With hybrid DFT (HSE06), we obtain for La2Mn2O3Te2 (I4/mmm) (-1.6% biaxial strain in the (100) plane) a total magnetic moment per atom of 0.00 Bohr magnetons per atom.

Calculations on cubic K2CdF6 (Fm-3m) with DFT (LDA) (remark: without LO-TO splitting) yield a maximum zone-center phonon frequency (no LO-TO splitting) of 490 cm⁻¹.

Calculations on TiNb2Mo (Fm-3m) with DFT (r2SCAN) yield a volume per atom of 17.0 Å^3/atom.

Calculations on MgGa (Pm-3m) with DFT (PBEsol) yield a volume per atom of 18.7 Å^3/atom. Experiment gives MgGa (I41/a) a volume of 19.16 Å³/atom (diffraction).

Calculations on monoclinic PbSn5Se6 (C2/m) with SevenNet-l3i5 (machine-learned potential) yield a min. optical phonon freq. at Γ (imag. as negative) of -44.35 cm⁻¹.

Calculations on monoclinic La3Y3Bi3Te2Se (Cm) (at 3 GPa) with HISS yield a calculated E_g of 0.00 eV.

With hybrid DFT (HSE06), we obtain for tetragonal NbRu2Pt (P4/mmm) ([100], [001] shear strain component = +3.38%) a density of states within about 0.2 eV of the Fermi energy of 0.467 states/eV per atom, an average band velocity magnitude at E_F of 6.511 10⁵ m/s, an elastic strain energy of 12.35 meV atom⁻¹ and a shear stress τ of 8.147 GPa.

Calculations on Heusler Co2MnGa (Fm-3m) with PBEsol+DMFT yield a highest long-lived on-site d-electron moment in the paramagnetic (PM) phase of 3.296 μ_B and a highest instantaneous on-site magnetic moment of the d electrons of 3.507 μ_B.

Calculations on orthorhombic Mg5Y (Cmmm) with hybrid DFT (HSE06) (remark: without LO-TO splitting) yield a maximum zone-center phonon frequency (no LO-TO splitting) of 236 cm⁻¹.

Calculations on CsPbBr3 (Cmcm) with DFT (LDA) (remark: doubtful: it relaxed to a cell whose proportions differ from the given one's by over 8%) yield a calculated E_g of 2.42 eV.

Calculations on cubic KBaSb (F-43m) with DFT (PBEsol) yield a min. optical phonon freq. at Γ (imag. as negative) of 93.66 cm⁻¹, a mean electronic dielectric constant ε_∞ of 6.262, a mean κ_lat (T = 300 K) of 2.655 W m⁻¹ K⁻¹, an isotropic average of the lattice thermal conductivity tensor at 300 K in the absence of isotopic disorder of 2.664 W m⁻¹ K⁻¹, a long-wavelength refractive index n_∞ averaged over polarisation directions of 2.502 and an extraordinary minus ordinary refractive index of 0.000.

With r²SCAN+rVV10, we obtain for tetragonal Nb3V3Al2 (I4mm) a heat of formation of -0.14 eV atom⁻¹.